| Formula | Symmetry | System | Functional | Remark | Result | observed |
|---|---|---|---|---|---|---|
| O4 P1 Rb2 Tl1 | Imm2 | in the K2TlPO4 lattice | DFT (PBEsol) | - | lowest Γ-point phonon frequency excluding acoustic modes (imaginary reported as negative) 46.23 1/cm; mean electronic dielectric constant ε∞ 3.415; orientationally averaged refractive index in the long-wavelength limit 1.848 | - |
| Mo2 Pb1 Sn3 | Fmm2 | - | HSE06 hybrid DFT | - | vL (polycrystal) 4.991 km s⁻¹; transverse acoustic velocity vT in polycrystalline form 3.007 km s⁻¹; Debye characteristic temperature from elastic data 359.4 K | - |
| MgCdHgS3 | Cm | - | HSE06 hybrid DFT | - | calculated band-gap energy 2.1 eV | - |
| rhombohedral elemental bismuth | - | ε_biax = +1.6% in the (11-20) plane | DFT-LDA | - | cell volume per atom 34 A^3/atom | unstrained Bi (R-3m): volume 35.07 Å³/atom (78 K, diffraction) |
| In1 K1 S2 | I-4m2 | - | DFT (PBEsol) | without LO-TO splitting | highest-frequency Γ mode without LO–TO splitting 297 1/cm | - |
| HfZrW2V4Ge4 | I4mm | - | HISS | - | D(E) averaged from about 0.4 eV below to about 0.4 eV above EF 0.322 states/eV per atom | - |
| Fe3 Ir1 | Pm-3n | - | HSE06 hybrid DFT | - | calculated band-gap energy 0.0 eV | - |
| Sn1 Ti2 V1 | P4/mmm | - | DFT (PBEsol) | - | cell volume per atom 16 A^3/atom | - |
| C2 Si1 Ti1 | R3m | ε_biax = -1% in the (0001) plane | SevenNet-l3i5 (machine-learned potential) | - | strain energy 2.526 meV atom⁻¹; average in-plane stress (tensile positive) -3.469 GPa | - |
| C6 Nb1 Si5 | P3m1 | - | DFT (PBEsol) | - | cell volume per atom 11 A^3/atom | - |
| Cu2 Ga1 In1 Mg1 S5 | Cm | - | DFT (PBEsol) | - | ΔEf -0.7 eV atom⁻¹ | - |
| zinc blende indium(III) nitride | - | - | DFT (PBEsol) | - | cell volume per atom 16 A^3/atom | InN (P63mc): volume 15.39 Å³/atom (diffraction) |